Calculated properties

Within DFT-HSE06, ordered Al0.25In0.75Sb0.25P0.75 in R3m is found to have a calculated smallest direct gap of 0.952 eV.
Within HSE06@PBE, MgZn2S3 in Imm2 is found to have a calculated smallest direct gap of 3.695 eV.
Within PBE0@PBE, HfPtS2Se2 in P3m1 (+1% uniaxial strain along [1-100]) is found to have a calculated smallest direct gap of 2.697 eV.
Within AM05, Hg2CrO4 in C2/c (in the Hg2MoO4 lattice) is found to have a calculated smallest direct gap of 0.669 eV.
ordered Ge0.5Si2.5N4 in Pm (-2.25% [001] uniaxial strain) was studied in HSE06@PBE, where its calculated smallest direct gap equals 5.690 eV.
ordered In0.5Ga0.5Se in P63mc (biaxially strained by -1.5% in the (0001) plane) was studied in r²SCAN+rVV10, where its calculated smallest direct gap equals 1.236 eV.
Within DFT-PBE, SrSnO2 in Cmc21 is found to have a calculated smallest direct gap of 0.939 eV.
Within DFT-PBEsol, ordered Sc0.25In0.25Al0.5N in P3m1 (at a pressure of 3 GPa) is found to have a calculated smallest direct gap of 1.608 eV.
In experiments on ZnSe (P63mc), the band gap is 2.83 eV (wurtzite, 300 K, direct). wurtzite zinc monoselenide in P63mc was studied in PBE+D3(BJ), where its calculated smallest direct gap equals 1.371 eV.
Within PBE0@PBE, In2GaN3 in P-3m1 (+1.5% biaxial strain in the (10-10) plane) is found to have a calculated smallest direct gap of 2.191 eV.
lithium lanthanum double tungstate in I-4 (biaxially strained by -1% in the (001) plane) was studied in DFT-r2SCAN, where its calculated smallest direct gap equals 4.464 eV.
Within DFT-PBE, ordered Sr0.5Ba0.5ZrO3 in P4/mmm (in the SrPbZr2O6 lattice) is found to have a calculated smallest direct gap of 3.538 eV.
In2GaP2Sb in P3m1 was studied in HSE03, where its calculated smallest direct gap equals 0.587 eV.
When Sr0.5Ba0.5TiO3 (alloy, Pm-3m) is measured, the smallest direct gap is 3.96 eV (film, optical transmittance). Within DFT-PBE, ordered Sr0.5Ba0.5TiO3 in P4/mmm (in the SrBaHf2O6 lattice) is found to have a calculated smallest direct gap of 1.656 eV.
As measured, unstrained BaTiO3 (tetragonal, P4mm) has a smallest direct gap of 3.05 eV (single crystal, 298 K, from k^2 extrapolation, optical absorption edge). Within GW (G0W0 from PBEsol), tetragonal barium metatitanate (biaxially strained by -1.2% in the (110) plane) is found to have a calculated smallest direct gap of 3.854 eV.
Within DFT-PBE, CaAl2HfO6 in R32 (at a pressure of 10 GPa) is found to have a calculated smallest direct gap of 4.104 eV.
As measured, unstrained Si (phase not stated) has a smallest direct gap of 3.4 eV (4.2 K, at the Γ point). elemental silicon clathrate VIII (under uniaxial strain of +3.6% in the [001] direction, other dimensions fixed) was studied in HSE06@PBE, where its calculated smallest direct gap equals 1.828 eV.
Within DFT-HSE06, Mg4TiSnO8 in F-43m is found to have a calculated smallest direct gap of 4.781 eV.
Hf3S4Se2 in P3m1 was studied in B3LYP, where its calculated smallest direct gap equals 2.517 eV.
LaAlGa2O6 in R3 was studied in DFT-HSE06, where its calculated smallest direct gap equals 4.961 eV.
When unstrained Mg2SiO4 (forsterite, Pnma) is measured, the band gap is 8.8 eV (298 K, approximate value). dimagnesium silicate in Fd-3m (+2% [001] uniaxial strain) was studied in DFT-PBEsol, where its calculated smallest direct gap equals 4.787 eV.
YScNb2O8 in P2 was studied in rev-vdW-DF2, where its calculated smallest direct gap equals 3.498 eV.
GeSiN2O in P21 was studied in GW (G0W0 from PBEsol), where its calculated smallest direct gap equals 5.736 eV.
Within DFT-r2SCAN, Cd2SSe in P3m1 is found to have a calculated smallest direct gap of 1.202 eV.